First-principles data

According to HSEsol, lead chlorophosphate in P6$_{3}$/m has an E$_{f}$ of -1.96 eV/atom.

According to r2SCANh, molybdenum sesquisulfide in P2$_{1}$/m has a spin contribution to the Mo magnetic moment of 0.17 μB.

According to r²SCAN, dichromium nitride in P-31m has a lattice parameter along the a axis of 4.857 Å and a c lattice constant of 4.535 Å. Measurements on it find a = 4.8, c = 4.472 Å (N sites partially disordered).

At the r2SCAN+D4 level, α-cadmium sulfate shows a lattice parameter along the a axis of 6.575 Å, a unit-cell parameter b of 4.677 Å and a c lattice constant of 4.706 Å. Experiment gives CdSO4 (Pmn21) a = 6.558, b = 4.698, c = 4.719 Å (diffraction, on the paper's own axes).

According to PBE+D3, alpha-yttrium has a K$_{0}$ of 42 GPa. When Y (P63/mmc) is measured, the bulk modulus is 41 GPa (293 K, adiabatic).

At the MACE-MPA-0 (a learned potential that was trained on PBE), at its own relaxed structure and not DFT's level, cubic zirconium nitride shows an average volume per atom of 12.2 Å³ per atom. In the lab, it shows a volume of 11.99 Å³/atom (diffraction).

At the GGA-PBEsol level, CsPbI$_{2}$Br in Pnma shows a lattice parameter along the a axis of 8.930 Å and a c lattice constant of 8.514 Å.

At the r2SCAN0 level, B2 cesium iodide shows a long-wavelength transverse optical (TO) phonon frequency of 56.2 1/cm. When it is measured, the zone-centre TO phonon is 62 cm⁻¹ (infrared reflectivity oscillator fit).

At the BLYP level, gadolinium monosilicide in Pnma shows a spin contribution to the Gd magnetic moment of 7.01 μB.

According to r2SCAN+D3, Zr$_{2}$Co in I4/mcm has a lattice parameter along the a axis of 6.284 Å and a c lattice constant of 5.548 Å. As measured, it has a = 6.36, c = 5.514 Å (303 K, powder XRD).

At the r²SCAN level, LuNiC$_{2}$ in Amm2 shows an E$_{f}$ of -0.41 eV/atom.

At the HSEsol level, A15 Cr$_{3}$Ir shows a spin contribution to the Cr magnetic moment of 2.90 μB.

At the GGA-PBEsol level, Li$_{2}$PbGeS$_{4}$ in I-42m shows a lattice parameter along the a axis of 6.497 Å and a c lattice constant of 7.678 Å. In the lab, it shows a = 6.522, c = 7.76 Å.

At the r2SCANh level, FeB-type lanthanum monosilicide in Pnma shows an E$_{f}$ of -0.84 eV/atom. Measurements on it find a formation enthalpy of -130 kJ/mol (298 K).

At the vdW-DF3-opt2 level, Ni2B in I4/mcm shows an average volume per atom of 8.7 Å³ per atom. In experiments on it, the volume is 8.82 Å³/atom (diffraction).

At the GGA-PBE level, Tl$_{2}$CeP$_{2}$S$_{7}$ in P2$_{1}$/c shows an average volume per atom of 28.1 Å³ per atom. When it is measured, the volume is 25.06 Å³/atom (175 K, diffraction).